Computed values

DFT-HSE06 predicts that AgAlMo2O8 in No. 15 has a theoretical band gap of 4.36 eV. DFT-HSE06 predicts that La4N2S in No. 12 has a theoretical band gap of 0.00 eV. DFT-r2SCAN predicts that Fe2Rh3Pd3 in No. 47 has a theoretical band gap of 0.00 eV. DFT-HSE06 predicts that Y2RuGeSi in C2/m has a theoretical band gap of 0.00 eV. DFT-r2SCAN predicts that Pt5InBi in P4/mmm has a theoretical band gap of 0.00 eV. DFT-HSE06 gives NaCm(SeO4)2 in P-1 a theoretical band gap of 5.50 eV. DFT-r2SCAN gives MgNb2C in No. 194 a theoretical band gap of 0.00 eV. r2SCAN+rVV10 predicts that C14H12N4O3 in No. 2 has a theoretical band gap of 3.30 eV. DFT-r2SCAN predicts that LaYAgGa in No. 216 has a theoretical band gap of 0.00 eV. DFT-HSE06 predicts that Ni6OF11 in No. 38 has a theoretical band gap of 2.49 eV. DFT-HSE06 gives Sr3CaSe4 in No. 123 a theoretical band gap of 3.02 eV. DFT-r2SCAN predicts that Al2CO in No. 122 has a theoretical band gap of 2.32 eV. DFT-HSE06 gives Ra2InTaO6 in No. 225 a theoretical band gap of 5.65 eV. DFT-HSE06 predicts that C16H18 in No. 15 has a theoretical band gap of 5.08 eV. DFT-HSE06 gives Cs2Pt(SeO3)2 in C2/m a theoretical band gap of 3.40 eV. DFT-HSE06 gives TlCu(SO4)2 in No. 147 a theoretical band gap of 1.26 eV. DFT-HSE06 gives C14H24Ag2F4O4S4 in No. 2 a theoretical band gap of 4.84 eV. DFT-HSE06 gives Pt7ZnGe2Bi2 in No. 139 a theoretical band gap of 0.00 eV. DFT-r2SCAN gives Y5ScIr6 in Cmmm a theoretical band gap of 0.00 eV. DFT-HSE06 predicts that Cu4HfS4 in No. 121 has a theoretical band gap of 2.92 eV. DFT-r2SCAN predicts that BaSbTeO6 in P312 has a theoretical band gap of 0.00 eV. DFT-HSE06 predicts that monoclinic Ba2BiTaO6 has a theoretical band gap of 3.54 eV. Experiment gives Ba2BiTaO6 (R-3) a band gap of 3.2 eV (film, 40 nm, optical absorption). DFT-HSE06 predicts that Sr8ON4 in No. 216 has a theoretical band gap of 0.85 eV. DFT-HSE06 gives Cs3Li2YBr9 in P-3m1 a theoretical band gap of 0.00 eV.